Calculated properties

Mg3Y3PtCuAl [P3] was studied in OFR2, where its mean density of states in a window of roughly ±0.4 eV centred on EF equals 0.696 states/eV per atom.

Pt4SSe4Te3 [P1] was studied in r2SCAN+rVV10, where its mean density of states in a window of roughly ±0.4 eV centred on EF equals 0.302 states/eV per atom.

TiFeO4 [I-4m2] was studied in HSE06 hybrid DFT, where its mean density of states in a window of roughly ±0.4 eV centred on EF equals 0.086 states/eV per atom, its spin polarisation of the electronic states near the Fermi level equals 100 % and its largest local magnetic moment (spin contribution) equals 3.679 Bohr magnetons.

Within r2SCAN+SOC, a neutral Bi vacancy in Ba4BiSe2 [I41/amd] (28-atom cell) (remark: doubtful: the average over energy may be far from the value at the Fermi level itself, and can even change the other way) is found to have a mean density of states in a window of roughly ±0.4 eV centred on EF of 0.795 states/eV per atom.

An Au_Mo center in TaMoN [P4/nmm] (1 out of 8) was studied in DFT (PBEsol), where its mean density of states in a window of roughly ±0.4 eV centred on EF equals 0.373 states/eV per atom.

A S_i[0] center in TaNb4Se2S2 [C2/m] (supercell of 27 atoms) was studied in DFT (PBEsol), where its mean density of states in a window of roughly ±0.4 eV centred on EF equals 0.500 states/eV per atom.

Within r2SCAN+rVV10+SOC, RuPd2O6 [P-31m] is found to have a mean density of states in a window of roughly ±0.4 eV centred on EF of 0.366 states/eV per atom, a largest local magnetic moment (spin contribution) of 1.475 Bohr magnetons and a magnitude of the largest atomic orbital magnetic moment of 0.071 Bohr magnetons.

Within HISS, a Hf_Ti center (14-fold site) in Ti5MoBi2 [I4/mmm] (1 out of 20) is found to have a mean density of states in a window of roughly ±0.4 eV centred on EF of 0.471 states/eV per atom.

HfZrSn [P31m] was studied in SOGGA, where its mean density of states in a window of roughly ±0.4 eV centred on EF equals 0.582 states/eV per atom.

A Cr_V center in VSnS2Se2 [P-3m1] (1 out of 4) was studied in r2SCAN+rVV10, where its mean density of states in a window of roughly ±0.4 eV centred on EF equals 0.303 states/eV per atom, its spin polarisation of the electronic states near the Fermi level equals 71.86 %, its total spin moment per cell equals 5.305 Bohr magnetons and its largest local magnetic moment (spin contribution) equals 2.906 Bohr magnetons.

Within TM, a Cl_C center in vanadium aluminum carbide MAX phase (1 out of 8) is found to have a mean density of states in a window of roughly ±0.4 eV centred on EF of 0.594 states/eV per atom.

Within HSE06 hybrid DFT, Si2GeSn [Pmm2] is found to have a mean density of states in a window of roughly ±0.4 eV centred on EF of 0.056 states/eV per atom.

iron monoboride (FeB) [Cmcm] was studied in r2SCAN+rVV10, where its mean density of states in a window of roughly ±0.4 eV centred on EF equals 0.479 states/eV per atom, its spin polarisation of the electronic states near the Fermi level equals -47.95 % and its largest local magnetic moment (spin contribution) equals 2.034 Bohr magnetons. As measured, FeB (Pnma) has an ordered moment of 1.1 μB (for Fe, 4 K, magnetisation).

A Co_Cu center (next to 2 Cu, 6 Ni and 4 Sn) in Ni3Cu3Sn2 [Pmmm] (1 out of 12) was studied in DFT (PBEsol), where its mean density of states in a window of roughly ±0.4 eV centred on EF equals 0.577 states/eV per atom and its spin polarisation of the electronic states near the Fermi level equals -2.81 %.

Within r2SCAN meta-GGA, an Au_Pd center in V7Pd [I4/mmm] (1 out of 4) is found to have a mean density of states in a window of roughly ±0.4 eV centred on EF of 1.002 states/eV per atom.

Within HISS, Ca3YAl8 [P3m1] is found to have a mean density of states in a window of roughly ±0.4 eV centred on EF of 0.416 states/eV per atom.